At the HSE06 level, Al2B5N6P (R3m) shows a volume per atom of 7.9 Å³ per atom.
According to HISS, ZnHgMg₂S₄ (P3m1, no. 156) has a volume per atom of 22.5 Å³ per atom.
According to r2SCAN, CrMo₂VO₆ (R3, no. 146) (remark: doubtful: the cells may be in different spin or electronic states, so their differences needn't come from the stated change) has a volume per atom of 9.8 Å³ per atom.
According to SCAN, Al₄CuMo (I4/mmm, no. 139) has a volume per atom of 17.3 Å³ per atom.
According to PET-OMat-S+D3(BJ) (machine-learned potential), Ca₄SrBaP₄ (C2/m, no. 12) has a volume per atom of 28.8 Å³ per atom.
According to HSE06, CdGe2O5 (C2/c) has a volume per atom of 11.4 Å³ per atom.
At the SCAN+rVV10 level, Sc₆O (P3̄1m, no. 162) shows a volume per atom of 20.8 Å³ per atom.
According to PET-OMAD-S (machine-learned potential), InAl4P3Sb2 (R3m) has a volume per atom of 24.6 Å³ per atom.
According to r2SCAN, InCa₃O (Pm3̄m, no. 221) has a volume per atom of 23.0 Å³ per atom.
At the HSE06 level, SnNi₂Ta (Fm3̄m, no. 225) shows a volume per atom of 14.4 Å³ per atom.
According to PBEsol, MoNaCsCl₆ (P312, no. 149) (-1.2% biaxial strain in the (0001) plane) has a volume per atom of 32.9 Å³ per atom.
At the r2SCAN level, Ga₂Au₃Ba (P6/mmm, no. 191) shows a volume per atom of 21.8 Å³ per atom.
At the rev-vdW-DF2 level, L12 InPt₃ (Pm3̄m, no. 221) shows a volume per atom of 16.3 Å³ per atom. In experiments on InPt3 (Pm-3m), the volume is 15.86 Å³/atom (diffraction).
At the PBEsol level, Nb2Ag (P4/nmm) shows a volume per atom of 17.3 Å³ per atom.
At the PBEsol level, ordered Mg₀.₂₅Cd₀.₇₅O (I4/mmm, no. 139) shows a volume per atom of 12.3 Å³ per atom.
At the HSE06 level, InTeS (Cmcm, no. 63) (at 3 GPa) shows a volume per atom of 25.0 Å³ per atom.
According to r2SCAN, Ti₂WVSi₄ (Pmm2, no. 25) has a volume per atom of 14.3 Å³ per atom.
At the HSE06 level, RuTi₄ (I4/m, no. 87) shows a volume per atom of 16.0 Å³ per atom.
According to SevenNet-l3i5 (machine-learned potential), PdK₂O₃ (C2/m, no. 12) has a volume per atom of 15.1 Å³ per atom.
At the r2SCAN+D3(BJ) level, SrBaNa₂As₂ (P4̄m2, no. 115) shows a volume per atom of 32.3 Å³ per atom.
At the r2SCAN level, TaBa₂O₄ (I4/mmm, no. 139) shows a volume per atom of 16.0 Å³ per atom.
At the rev-vdW-DF2 level, SiAsH (R3m, no. 160) shows a volume per atom of 19.5 Å³ per atom.
At the PET-OMAD-S (machine-learned potential) level, LaAuAl6 (P4/mmm) shows a volume per atom of 19.7 Å³ per atom.
At the PBEsol level, Cd₄PdY (F4̄3m, no. 216) (remark: doubtful: two programs disagree under PBEsol) shows a volume per atom of 20.5 Å³ per atom.
At the LDA level, BSi₂P (I4̄2d, no. 122) (+1.2% uniaxial strain along [100]) shows a volume per atom of 15.0 Å³ per atom.
According to PET-OMAD-S (machine-learned potential), MnTi₇Ge₄ (C2/m, no. 12) (+0.8% biaxial strain in the (001) plane) has a volume per atom of 15.3 Å³ per atom.
At the PBEsol level, InPdMg₂ (P4/mmm, no. 123) shows a volume per atom of 18.3 Å³ per atom.
According to LDA, FeSi-type AlPd has a volume per atom of 14.0 Å³ per atom.
At the r2SCAN level, KBC (P63/mmc) shows a volume per atom of 11.5 Å³ per atom.
At the HSE12s level, Zn₂AgY₃ (P3̄m1, no. 164) shows a volume per atom of 23.8 Å³ per atom.
At the optPBE-vdW level, rock-salt boron nitride shows a volume per atom of 5.5 Å³ per atom. In experiments on BN (F-43m), the volume is 5.91 Å³/atom (diffraction).
According to r2SCAN, AlGa₃P₂As₂ (R3m, no. 160) has a volume per atom of 21.5 Å³ per atom.